Compound	Symmetry	Case	Method	Volume [Å³ per atom]	lab value
monoclinic FeSbO4	P21/c	-	r²SCAN+U	11.1	-
monoclinic NbLi2NaO4	Pc	NSP calculation	DFT-r2SCAN	12.6	-
hexagonal CrB2	P63/mmc	-	DFT-r2SCAN	7.1	CrB2 (P6/mmm): volume = 7.82 Å³/atom (diffraction)
triclinic C3H7O3Br	P1	-	r²SCAN+rVV10	10.7	-
triclinic Mo5Li4O10	P-1	-	r²SCAN+U	10.8	-
orthorhombic Al3Ba2Si	Pmm2	-	DFT-r2SCAN	29.8	-
trigonal RhAgCs2Cl6	P-3m1	-	r²SCAN+rVV10	27.6	-
elpasolite-type AlNaRb2F6	-	-	r²SCAN+rVV10	13.8	-
alpha-Gd2S3	-	-	DFT-r2SCAN	22.2	volume = 22.06 Å³/atom (293 K, diffraction)
monoclinic LaSiTe3	P21/c	-	r²SCAN+rVV10	32.1	-
hexagonal AuBa3	P63/mcm	-	DFT-r2SCAN	54.6	-
LaCu2Ag3	P6/mmm	-	DFT-r2SCAN	19.0	-
tetragonal TiLi2N2	P42/nmc	-	DFT-r2SCAN	10.1	-
K2Pt3Pb	P63/mmc	-	DFT-r2SCAN	21.8	-
monoclinic Cu2BiAgI6	C2	-	r²SCAN+rVV10	33.4	-
tetragonal Tc2Sm2O6N	I41md	-	DFT-r2SCAN	12.7	-
Ca2AuBi	Fm-3m	-	DFT-r2SCAN	27.2	-
Hg3Cd	Fm-3m	-	DFT-r2SCAN	25.0	-
tetragonal ZnAg5Pm	I-4m2	-	DFT-r2SCAN	19.0	-
monoclinic Al2SiO2N2	P2/m	-	DFT-r2SCAN	11.3	-
Mg3V2O5	C2/m	-	DFT-r2SCAN	9.5	-
monoclinic Fe6Na3O10	Cm	-	r²SCAN+U	11.1	-
CdMn3O4	P-43m	-	r²SCAN+U	14.0	-
monoclinic MnNiSbO6	C2/m	-	DFT-r2SCAN	10.1	-
orthorhombic LuMoO5H	P212121	-	DFT-r2SCAN	14.6	-
tetragonal PdCu2BaO4	P4/mmm	-	DFT-r2SCAN	15.5	-
orthorhombic Re4GdGeSi	Amm2	-	DFT-r2SCAN	17.0	-
wurtzite MgS	P63mc	-	DFT-PBE	23.1	MgS (Fm-3m): volume = 17.61 Å³/atom (diffraction)
tetragonal AuSrF	P4/nmm	-	HSEsol	20.1	-
double perovskite InCuCs2Br6	-	-	r²SCAN+rVV10	30.7	-
trigonal Si4BiAs5	P-3m1	-	r²SCAN+rVV10	24.7	-
cubic AlLiCs2F6	Fm-3m	-	DFT-r2SCAN	15.3	-